Calculated properties

| formula | space group | system | observed | theory | remark | result |
|---|---|---|---|---|---|---|
| γ-In<sub>2</sub>Se<sub>3</sub> | P6<sub>1</sub> | - | band gap 1.81 eV (γ) | DFT-HSE06 | - | theoretical direct band gap 1.95 eV; theoretical fundamental gap including spin–orbit effects 1.86 eV |
| As2 Ga1 K2 Na1 | Ibam | - | - | r²SCAN+rVV10 | - | enthalpy of formation -0.65 eV atom⁻¹ |
| Be1 S2 Zn1 | R3m | Li<sub>Be</sub> defect | - | a hydrogen-like model (on r²SCAN's band mass) | a hydrogen-like estimate | depth of the defect's deepest level from the nearer band edge 0.16 eV; acceptor level above the VBM 0.16 eV |
| Sr2CeO4 | Pbam | - | - | DFT-HSE06 | - | theoretical electronic band gap 4.19 eV |
| LaAsO3 | P21/c | - | - | r²SCAN+rVV10 | - | theoretical density 5.71 g/cm3; E<sub>compound</sub> − E<sub>competing</sub> phases 92 meV atom⁻¹; energy of cohesion 5.80 eV atom⁻¹ |
| Cu1 La3 S7 Si1 | P6<sub>3</sub> | - | - | DFT-HSE06 | - | theoretical electronic band gap 2.65 eV |
| Ag1 Al1 Cd1 Te3 | Cc | - | - | HSE06+D3 | - | theoretical direct band gap 1.82 eV; theoretical fundamental gap including spin–orbit effects 1.65 eV; theoretical density 5.70 g/cm3; E<sub>compound</sub> − E<sub>competing</sub> phases 15 meV atom⁻¹ |
| Tl2SeS | Fmmm | - | - | DFT-r2SCAN | - | theoretical density 7.67 g/cm3; E<sub>compound</sub> − E<sub>competing</sub> phases 10 meV atom⁻¹; energy of cohesion 2.75 eV atom⁻¹ |
| Gd12Ta3NbO28 | C2/m | - | - | DFT-r2SCAN | - | enthalpy of formation -3.60 eV atom⁻¹ |
| Al1 Ir2 O6 | P4<sub>2</sub>/mnm | (210) slab | - | DFT-r2SCAN | - | specific surface energy 2.09 J/m2 |
| Mg3 Rh4 Sn1 | Im-3m | - | - | DFT-r2SCAN | - | incompressibility 150 GPa |
| inverse Heusler Fe<sub>2</sub>CoGa | - | single tin impurity atom | - | DFT-r2SCAN | - | enthalpy of dissolution per Sn atom 0.77 eV; solution energy of Sn referenced to its chemical potential at saturation 0.77 eV; ΔV<sub>rel</sub>(Sn) 7.1 Å³ |
| C5 Ta2 Zr3 | R-3m | - | - | r²SCAN+rVV10 | - | incompressibility 277 GPa |
| Bi3 S6 Sb1 | P2<sub>1</sub>/m | - | - | r²SCAN+rVV10 | - | incompressibility 34 GPa |
| 2H-SiC | - | Ta<sub>Si</sub> defect | - | the study of a defect in HSE06 (on r²SCAN's structures) | - | E<sub>C</sub> − E<sub>D</sub> (HSE06) 0.75 eV; acceptor transition level of the defect above the valence band maximum (HSE06) 3.05 eV; distance of the deepest charge transition level from the closer band edge, calculated with HSE06 0.75 eV |
| rock-salt BaS | Fm-3m | - | formation enthalpy -460 kJ/mol, or -2.384 eV/atom (298 K, tabulated standard enthalpy) | r²SCAN+rVV10 | - | enthalpy of formation -2.45 eV atom⁻¹ |
| Ba2 Cd1 Se3 | Pnma | - | - | DFT-HSE06 | - | theoretical electronic band gap 2.54 eV |
| Au6 Ga4 La1 | P-6m2 | - | - | DFT-r2SCAN | - | enthalpy of formation -0.44 eV atom⁻¹ |
| Sc5AsSe4 | Immm | - | - | DFT-r2SCAN | - | total magnetic moment per atom 0.00 Bohr magnetons per atom |
| Cl1 O2 Sb1 Sr1 | Cmcm | - | - | r²SCAN+rVV10 | - | electron density-of-states effective mass 1.29 m_0; density of states effective mass of holes m<sub>dh</sub> 6.31 m_0; minimum CB to CB+1 separation ΔE<sub>min</sub> around the CBM 0.81 eV; minimum directional electron effective mass 0.55 m_0; effective electron mass m<sub>n</sub>* in the direction of largest mass 1.26 m_0; splitting between the spin-up and spin-down conduction band minima 0.00 eV |
| N4 Ta1 Zr3 | Pm-3m | - | - | DFT-r2SCAN | - | modulus of elasticity in shear 157 GPa; Young's modulus (Y) 397 GPa |
| Hg1 O24 Pb23 | Amm2 | - | - | r²SCAN+rVV10 | - | total magnetic moment per atom 0.00 Bohr magnetons per atom |
| Ba7 O19 W4 | C2/m | - | - | DFT-r2SCAN | - | enthalpy of formation -2.94 eV atom⁻¹ |
| Hg1 Se4 Tb6 | Cmcm | - | - | r²SCAN+rVV10 | - | volume per atom 25.4 Å^3/atom |